Simulation summary

Task: estimate the TASK result for Sr6S5Se (space group C2/m) (remark: doubtful).
Answer: m_e* 0.42 m_0

Task: estimate the LAK result for SnHfSiGeO7 (space group P1) (-1.2% [001] uniaxial strain).
Answer: calculated smallest direct gap 3.526 eV

Q: What does GGA-PBEsol give for GaBNP (space group P3m1) (at 2 gigapascals)?
A: The calculated band gap E_g is 0.49 eV.

Task: estimate the PET-OMat-S (machine-learned potential) result for CdHg4Se4Te (space group Imm2).
Answer: lowest ω_opt(Γ) (< 0 if imaginary) 20.70 cm⁻¹

Q: What does PET-MAD-S 1.6+D3(BJ) (machine-learned potential) give for CsBaHgSb (cesium barium mercury antimonide) (space group F-43m)?
A: The lowest ω_opt(Γ) (< 0 if imaginary) is 38.87 cm⁻¹.

Task: estimate the HSE result for γ-MoC (space group P-6m2) (+2% (0001) biaxial strain).
Answer: lowest ω_opt(Γ) (< 0 if imaginary) 519.9 cm⁻¹

Task: estimate the GGA-PBEsol result for In4PAs3 (space group P-4m2).
Answer: c44 35.95 GPa, ν_VRH 0.298, theoretical Vickers hardness (H_v, empirical model) 4.085 GPa, aggregate compressional wave velocity V_P 4.179 km/s, transverse sound velocity v_t of the polycrystalline aggregate 2.240 km/s and Debye characteristic temperature from elastic data 246.7 K

Q: What does HSE give for Cs3RbAg2Bi2 intermetallic (space group Pm)?
A: The atomic volume is 44.1 A^3/atom.

Task: estimate the r²SCAN result for Ce4Mn4SiGe3 (space group I4mm) (remark: without LO-TO splitting).
Answer: maximum zone-center phonon frequency (no LO-TO splitting) 348 cm⁻¹

Task: estimate the AM05 result for Ni3V2O8 (space group P-1).
Answer: maximum atom-resolved spin moment 1.415 μ_B
Measurements on Ni3V2O8 (Cmce) find an ordered moment of 2.28 μB (single crystal, for Ni, 0.1 K, single-crystal neutron diffraction).

Task: estimate the GGA-PBEsol result for LaAgZnAl2 intermetallic (space group I-4m2).
Answer: lowest ω_opt(Γ) (< 0 if imaginary) 59.91 cm⁻¹, ρ_ph(300 K) in the ab plane 17.38 μΩ cm, phonon-limited electrical resistivity ρ_c at 300 K 14.82 μΩ cm, electron-phonon coupling constant λ 0.360 and electron mean free path (EMFP) at 300 K 8.896 nm

Q: What does r²SCAN give for MnFe2Pd intermetallic (space group I4/mmm) (remark: not the ground state)?
A: The net magnetic moment μ is 2.48 μB/atom.

Q: What does r²SCAN give for Mg2CdZnSe3S (space group Cm)?
A: The static dielectric constant ε_0 is 8.0.

Task: estimate the r²SCAN result for Ca4SbTe2Cl (space group I4/mmm).
Answer: atomic volume 31.3 A^3/atom

Task: estimate the GGA-PBEsol result for BeZnSnSiAs4 (space group I-4).
Answer: lowest ω_opt(Γ) (< 0 if imaginary) 82.71 cm⁻¹

Q: What does PBEsol+DMFT give for TaNbSn (space group I4mm)?
A: The largest paramagnetic-state d-shell local moment at long times is 0.068 μ_B, the highest instantaneous on-site magnetic moment of the d electrons is 1.732 μ_B and the QP mass enhancement is 1.055.

Q: What does r²SCAN give for ordered Be2Zr0.5Ti0.5 (space group Immm)?
A: The lattice parameter along the a axis is 3.725 angstrom, the b is 6.133 angstrom, the unit-cell parameter c is 6.568 angstrom, the density is 3.876 g/cc, the average nearest-neighbor distance is 2.310 angstrom and the minimum distance from Ti to its nearest neighbors is 2.567 angstrom.

Task: estimate the evGW0@r²SCAN result for Zn2TiSnO6 (space group R3) (on the lattice of Zn2HfSnO6).
Answer: calculated band gap E_g 4.48 eV

Q: What does MS-PBEl give for InGa4As2Sb3 (space group R3m) (+1.5% uniaxial deformation along [0001], cell otherwise fixed)?
A: The density of electronic states g(E) within roughly 0.2 eV on either side of the Fermi level is 0.027 states/eV per atom.

Q: What does HSE give for BiVO4 (space group I41/a) (on the lattice of YVO4)?
A: The calculated smallest direct gap is 3.179 eV.

Task: estimate the GGA-PBEsol result for PtIr2Cu intermetallic (space group P4/mmm).
Answer: atomic volume 13.7 A^3/atom

Q: What does MACE-MPA-0 (machine-learned potential) give for YLuPdZnO6 (space group R3)?
A: The atomic volume is 12.3 A^3/atom.

Q: What does PET-MAD-S 1.6+D3(BJ) (machine-learned potential) give for FrInSe2 (space group R-3m)?
A: The lowest ω_opt(Γ) (< 0 if imaginary) is 40.47 cm⁻¹.

Task: estimate the M06-2X result for AgCr2BiF8 (silver chromium bismuth fluoride) (space group I422).
Answer: maximum atom-resolved spin moment 3.748 μ_B